Calculated properties

rhombohedral NiCo3Si8 (R-3m, No. 166) / revPBE / near-Fermi-level density of states (DOS, window half-width ≈ 0.4 eV) 0.278 states/eV per atom
orthorhombic Nb3TiO8 (Immm, No. 71), under 16 GPa pressure / PW91 / near-Fermi-level density of states (DOS, window half-width ≈ 0.4 eV) 0.401 states/eV per atom
monoclinic ordered Zr0.5Ti0.5N (C2/m, No. 12) / PBE / near-Fermi-level density of states (DOS, window half-width ≈ 0.4 eV) 0.397 states/eV per atom
trigonal Al3B5N8 (P3m1, No. 156) / r2SCAN / near-Fermi-level density of states (DOS, window half-width ≈ 0.4 eV) 0.155 states/eV per atom
cubic GeFe2O4 (Fd-3m, No. 227), +0.8% uniaxial strain parallel to [111] / PBE / near-Fermi-level density of states (DOS, window half-width ≈ 0.4 eV) 0.488 states/eV per atom / electron spin polarization in an energy window around E_F -98.91 % / max. atomic spin moment m_s 3.591 μB / energy relative to the unstrained structure 0.219 meV atom⁻¹ / σ (uniaxial, tension positive) 0.910 GPa [lab value: GeFe2O4 (Fd-3m): ordered moment = 3 μB (for Fe, give or take 0.1, in a non-coplanar order with six propagation vectors, by neutron diffraction, on a single crystal)]
L10 PtCo, ferromagnetic (001) planes stacked antiferromagnetically / PBE / near-Fermi-level density of states (DOS, window half-width ≈ 0.4 eV) 1.337 states/eV per atom / max. atomic spin moment m_s 1.885 μB / direction-averaged Drude plasma frequency 4.525 eV / basal-plane Drude plasma energy ħω_p 4.579 eV / ω_p ∥ c 4.413 eV / bulk resistivity × MFP, directional mean 8.368 10⁻¹⁶ Ω m² [lab value: PtCo (P4/mmm): ordered moment = 1.7 μB (for Co, on a powder)]
tetragonal Ru9Nb2Ta (P4/mmm, No. 123) / PBE / near-Fermi-level density of states (DOS, window half-width ≈ 0.4 eV) 1.124 states/eV per atom
hexagonal VNb2N3 (P-6m2, No. 187), +3.6% (0001) biaxial strain, out-of-plane dimension fixed / optB88-vdW / near-Fermi-level density of states (DOS, window half-width ≈ 0.4 eV) 0.264 states/eV per atom
Hf2CN (P2/m) / LDA / near-Fermi-level density of states (DOS, window half-width ≈ 0.4 eV) 0.229 states/eV per atom
Mo3Sb7 (Im-3m), +1% uniaxial strain along [111] / r2SCAN / near-Fermi-level density of states (DOS, window half-width ≈ 0.4 eV) 0.816 states/eV per atom / energy relative to the unstrained structure 1.129 meV atom⁻¹ / σ (uniaxial, tension positive) 1.683 GPa
hexagonal NbHfN2 (P-6m2, No. 187) / r2SCAN / near-Fermi-level density of states (DOS, window half-width ≈ 0.4 eV) 0.352 states/eV per atom
W2MoO9 (P4/mmm), at 3 GPa / PBE (remark: doubtful) / near-Fermi-level density of states (DOS, window half-width ≈ 0.4 eV) 0.099 states/eV per atom